Simulation summary

PbSnSeTe (P2/m); r²SCAN; mean distance from the Sn site to its 6 nearest neighbours: 3.114 Å
SnC (R3m); GGA-PBEsol; electron effective mass: 0.09 electron masses
Sr2AuSbO6 (C2/m); GGA-PBEsol; static dielectric constant: 13.6
potassium tantalate (Cmmm); SevenNet-0+D3(BJ) (machine-learned potential); volume: 13.6 Å³ per atom; vs measured: KTaO3 (Pm-3m): volume = 12.69 Å³/atom (298 K, diffraction)